DFT results

When Zr5Co [P4/mmm] is calculated with DFT-HSE06, the volume is 20.6 Å³ per atom.
We ran PBEsol+D3 on Te2P2Se [R-3m] (on the lattice of Te2As2Se) (remark: doubtful: the gap is so narrow that the bands may be crossed or inverted) and found that its theoretical band gap is 0.02 eV.
When Y2ScGa6 [P6/mmm] is calculated with PET-OMAD-S (machine-learned potential), the lowest optical phonon at the zone centre (negative if imaginary) is -40.28 cm⁻¹.
We ran DFT-PBEsol on H6 Na1 Ru1 Y1 [No. 216] and found that its Poisson's ratio (Hill average) is 0.225, its longitudinal speed of sound in a polycrystal is 5.565 km/s, its transverse speed of sound in a polycrystal is 3.315 km/s and its elastic Debye temperature is 520.2 K.
When N2 O1 Si1 Ti1 [No. 107] is calculated with DFT-PBEsol, the volume is 12.4 Å³ per atom.
We ran DFT-r2SCAN on Cl2 F2 K2 Pb1 [No. 139] and found that its energy of formation is -2.30 eV per atom.
When Al4 As4 In1 Sb1 [No. 119] is calculated with MS-PBEl, the hole mass (harmonic mean over directions) is 0.214 m_e.
When In1 La1 Y2 [No. 123] is calculated with r2SCAN+D3(BJ)-ATM, the energy of formation is -0.33 eV per atom.
We ran PBEsol on HSE06 bands+SOC on Ge1 Si2 Sn1 [No. 42] (pressurized to 2 GPa) (remark: doubtful) and found that its electron mobility at 300 K (mean over directions) is 3454 cm²/(V s).
We ran OFR2 on Lu2PdAg [P4/mmm] (remark: doubtful) and found that its density of states within about 0.2 eV of the Fermi level is 0.558 states/eV per atom and its mean Fermi velocity is 6.694 10⁵ m/s.
When H4 Pt1 Rb2 [No. 139] (in the unit cell of K₂PtH₄) is calculated with DD-PBE0, the theoretical smallest direct gap is 5.285 eV.
When Ag2 Ba2 O3 S1 [No. 69] is calculated with DFT-r2SCAN, the density of states within about 0.4 eV of the Fermi level is 0.272 states/eV per atom and the highest zone-centre vibration of the computed cell is 530.4 cm⁻¹.
When C1 Ga1 O1 Sc1 [No. 166] is calculated with MACE-MPA-0 (machine-learned potential), the energy of formation is -1.43 eV per atom.
We ran DFT-PBEsol on Cu1 In1 S4 Si1 [No. 82] and found that its shear modulus (Hill average) is 22.84 GPa, its Young's modulus (Hill average) is 58.67 GPa, its elastic constant C11 is 66.90 GPa, its elastic constant C12 is 26.12 GPa and its elastic constant C13 is 39.88 GPa.
We ran DFT-HSE06 on Se3 Ti2 [No. 167] (remark: doubtful) and found that its theoretical band gap is 0.89 eV.
We ran DFT-r2SCAN on Ba4 S1 Se3 [No. 166] and found that its lattice constant a is 4.660 Å, its lattice constant c is 45.67 Å, its density is 4.747 g/cm³ and its mean distance to the nearest neighbour is 3.287 Å.
We ran DFT-HSE06 on GaSiO3 [P-31m] and found that its theoretical smallest direct gap is 5.446 eV.
When Ge3 P4 Ru1 Sn1 [No. 1] is calculated with DFT-r2SCAN, the mean electron mass is 0.23 electron masses.
When Ni3 O2 Se4 [No. 146] is calculated with DFT-HSE06 (remark: doubtful), the theoretical band gap is 0.78 eV.
When AlGaAsSb [Cc] is calculated with MACE-MPA-0 (machine-learned potential), the longitudinal speed of sound in a polycrystal is 4.524 km/s, the transverse speed of sound in a polycrystal is 2.499 km/s and the elastic Debye temperature is 278.2 K.
When C54 TiSi₂ ((001)-plane biaxial strain: -3.6%, cell clamped out of plane) is calculated with DFT-PBEsol, the theoretical band gap is 0.00 eV. As measured, unstrained TiSi2 (face-centred orthorhombic, Fddd) has a band gap of 0 eV (a metal, no gap).
When Al3 Pt1 Ti1 W1 [No. 38] (uniaxial [010] strain of -3%) is calculated with DFT-HSE06, the theoretical band gap is 0.00 eV.
We ran GFN1-xTB (tight binding) on fcc Pt (biaxially strained by +0.5% in the (110) plane) and found that its volume is 17.2 Å³ per atom. Experimentally, unstrained Pt (Fm-3m) has a volume of 15.09 Å³/atom (diffraction).
When Co5 Nb2 Rh1 [No. 139] is calculated with RPA@r2SCAN, the energy of formation is -0.13 eV per atom.